Computed values

Cu2Al in Cmcm, orthorhombic was studied in r2SCAN, where its resistivity at 300 K equals 5 μΩ cm.
Within PBEsol, Nb4InC2Se in P-6m2, hexagonal is found to have a resistivity at 300 K of 23 μΩ cm.
Within r2SCAN, Hf4AsGeN2 in P-6m2, hexagonal is found to have a resistivity at 300 K of 26 μΩ cm.
CaLaRh2 in P4/mmm, tetragonal was studied in PBEsol, where its resistivity at 300 K equals 18 μΩ cm.
Pt5Pd in P4/mmm, tetragonal was studied in PBEsol, where its resistivity at 300 K equals 9 μΩ cm.
Within r2SCAN, Ba2NbS2Se2 in I4/mmm is found to have a resistivity at 300 K of 109 μΩ cm.
Ti5Sn in Cmmm, orthorhombic was studied in PBEsol, where its resistivity at 300 K equals 81 μΩ cm.
GeSi2C2Sn in P3m1, trigonal (+1.8% shear strain between [1-100] and [11-20]) was studied in r2SCAN, where its resistivity at 300 K equals 48 μΩ cm.
Within r2SCAN, NbNi in P4/mmm, tetragonal is found to have a resistivity at 300 K of 15 μΩ cm. When NbNi (amorphous) is measured, the resistivity is 195 μΩ cm (metallic glass).
TaTiB4 in Pmma, orthorhombic (2 + 2 superlattice) was studied in PBEsol, where its resistivity at 300 K equals 5 μΩ cm.
Within r2SCAN, WV3C4 in Pmm2, orthorhombic (remark: doubtful) is found to have a resistivity at 300 K of 95 μΩ cm.
Within PBEsol, Hf3TaN4 in Pmm2, orthorhombic (+1.5% uniaxial strain along [100]) is found to have a resistivity at 300 K of 19 μΩ cm.
Ti3Si5 in P-62m, hexagonal was studied in PBEsol, where its resistivity at 300 K equals 78 μΩ cm.
Within PBEsol, VTa2 in I4/mmm is found to have a resistivity at 300 K of 23 μΩ cm.
Within PBEsol, Ag3Cu in I4/mmm, tetragonal is found to have a resistivity at 300 K of 2 μΩ cm.
Within PBEsol, V4GaGe in P4/mmm, tetragonal is found to have a resistivity at 300 K of 33 μΩ cm.
Within PBEsol, TaW2Ga in P4/mmm, tetragonal is found to have a resistivity at 300 K of 30 μΩ cm.
YNiP2 in I-4m2, tetragonal was studied in r2SCAN, where its resistivity at 300 K equals 21 μΩ cm.
Within r2SCAN, BaNi2As2 in P-3m1, trigonal is found to have a resistivity at 300 K of 19 μΩ cm. In the lab, BaNi2As2 (I4/mmm) shows a resistivity of 70 μΩ cm (in the basal plane, 295 K, four-probe).
ZnNb2B6 in P6/mmm, hexagonal was studied in PBEsol, where its resistivity at 300 K equals 16 μΩ cm.
La2GaSn in Amm2, orthorhombic was studied in r2SCAN, where its resistivity at 300 K equals 96 μΩ cm.
Within PBEsol, MgTiIrPt in I-4m2 is found to have a resistivity at 300 K of 10 μΩ cm.
V2Ru3In in P4/mmm, tetragonal was studied in r2SCAN, where its resistivity at 300 K equals 111 μΩ cm.
Within r2SCAN, BaSrPdAg in F-43m is found to have a resistivity at 300 K of 28 μΩ cm.
Within PBEsol, ZrZnCuIn in F-43m, cubic is found to have a resistivity at 300 K of 28 μΩ cm.
BaMgAu in P4/nmm, tetragonal was studied in r2SCAN, where its resistivity at 300 K equals 31 μΩ cm.
Within r2SCAN, Hf3Mo2Pd in P4/mmm, tetragonal (on the lattice of Nb3Mo2Pd) is found to have a resistivity at 300 K of 23 μΩ cm.
LaYS2 in P4/mmm, tetragonal was studied in r2SCAN, where its resistivity at 300 K equals 26 μΩ cm.
Within PBEsol, La3Al in Pm-3m, cubic (remark: doubtful) is found to have a resistivity at 300 K of 97 μΩ cm.
Within r2SCAN, Nb4CN3 in Amm2, orthorhombic is found to have a resistivity at 300 K of 21 μΩ cm.
Within PBEsol, ZrHfRu2 in P4/mmm is found to have a resistivity at 300 K of 6 μΩ cm.
TiNbCu2 in P4/mmm was studied in PBEsol, where its resistivity at 300 K equals 20 μΩ cm.